First-principles data

* trigonal Sc<sub>5</sub>Hg<sub>2</sub>B<sub>8</sub> [P-3m1]: r²SCAN net moment 0.00 μB/atom
* trigonal Sr<sub>2</sub>Ca<sub>5</sub>Cd<sub>2</sub>Se<sub>3</sub>S<sub>6</sub> [P-3m1], (01-16) face: r2SCAN+rVV10 surface energy 0.56 J/m2
* orthorhombic ScZr<sub>3</sub>C<sub>3</sub>O [Amm2]: r²SCAN volume 12.7 Å³/atom
* rhombohedral UPtGe [R3m]: r²SCAN (remark: the magnetic order is undecided) largest atomic moment 1.91 μB, magnetisation 0.35 T, lead of parallel spins over the best other order 4 meV per magnetic atom
* triclinic Y<sub>7</sub>TiGeW<sub>7</sub>O<sub>32</sub> [P1], pH: 7: a Pourbaix diagram (r2SCAN+U, with tabulated energies of ions and oxides) driving force to decompose in water at pH 7 and 1.23 V 0.29 eV per atom, share of its atoms other than O and H that dissolve or leave as gas at pH 7 and 1.23 V 22 %, volume of the solids with oxygen that it turns into at pH 7 and 1.23 V, over its own 0.8
* NiAs-type PtSb: r²SCAN density 12.59 g/cm³, energy above competing phases 12 meV/atom, cohesive energy 4.54 eV/atom, states at Fermi level 0.45 per eV per atom
* monoclinic nickel diphosphide [C2/c]: r2SCAN+rVV10 bulk modulus 123 GPa
* tetragonal Li<sub>6</sub>CaTe<sub>4</sub> [P4<sub>2</sub>/nmc]: optB86b-vdW net moment 0.00 μB/atom
* PtMo2O8 [P-3]: HSE06 calculated least direct gap 3.60 eV, density 4.75 g/cm³, energy above competing phases 45 meV/atom
* Na5WSbS8 [P-4]: r²SCAN net moment 0.00 μB/atom
* orthorhombic Sr<sub>3</sub>Bi<sub>2</sub>O [Cmcm]: r2SCAN+rVV10 bulk modulus 39 GPa
* orthorhombic YCuS<sub>2</sub> [Pnma]: r2SCAN+rVV10 density 4.39 g/cm³, energy above competing phases 19 meV/atom, cohesive energy 5.27 eV/atom